First-principles data

NdVO₃ [Pm-3m], at 6 GPa; r²SCAN+rVV10; net magnetic moment μ 1.00 Bohr magnetons per atom
FePt3Ni2 [P2/m]; PBEsol; net magnetic moment μ 0.86 Bohr magnetons per atom
Co₁₀NiCu [P3m1]; PBE; net magnetic moment μ 1.42 Bohr magnetons per atom
B2 NiMn [Pm-3m], +1% biaxial strain in the (001) plane; PBE; net magnetic moment μ 2.21 Bohr magnetons per atom
TaCo₂ [Fd-3m], on the lattice of HfCo2; LDA; net magnetic moment μ 0.21 Bohr magnetons per atom
cobalt monoaluminide [R-3m]; PBEsol; net magnetic moment μ 0.37 Bohr magnetons per atom
Sr₃Fe₂O₆ [I4/mmm]; LDA; net magnetic moment μ 0.63 Bohr magnetons per atom
Ge2VSbTe5 [P3m1], -0.8% biaxial strain in the (0001) plane; rev-vdW-DF2; net magnetic moment μ 0.23 Bohr magnetons per atom
GdFe₂BC [Cmcm]; PBE+U; net magnetic moment μ 1.05 Bohr magnetons per atom
Li2MgMn3O8 [R-3m], -2.4% biaxial strain in the (0001) plane, other dimensions held; PBEsol; net magnetic moment μ 0.64 Bohr magnetons per atom; vs experimental value: Li2MgMn3O8 (P4332): net moment 0.643 μB/atom (roughly, at 1.8 K, by magnetisation measurements, on a polycrystal)
magnesium manganese(III) oxide [I4₁/a]; PBEsol (remark: not the ground state); net magnetic moment μ 1.14 Bohr magnetons per atom; vs experimental value: MgMn2O4 (phase not stated): saturation moment per atom 0.029 μB (4.2 K, approximate)
Ba2Ti2Co2As4O [I4/mmm]; PBE; net magnetic moment μ 0.11 Bohr magnetons per atom